{"formula": "PdNi3", "sg": "Pmmm", "case": "(110)-oriented surface, film thickness 8.3 Å", "xc": "WC", "WF [eV]": 5.00}
{"formula": "Sc2SeTe2", "case": "point defect Se_Te^{0} (6-fold site) in a sheet, supercell of 35 atoms", "xc": "GGA-PBE", "remark": "doubtful", "electron affinity [eV]": 4.82}
{"formula": "AlSb", "sg": "F-43m", "xc": "r2SCAN+D3(BJ)", "volume per atom [A^3/atom]": 29.1, "measured": "volume = 28.86 Å³/atom (diffraction)"}
{"formula": "Ba2SrTi3O9", "sg": "P4mm", "case": "point defect Ga_Ti (site 3 of 3), 1 in every 6 substituted", "xc": "AM05", "remark": "doubtful: it includes the strain energy of another functional's geometry", "ΔE_sub [eV]": 5.69}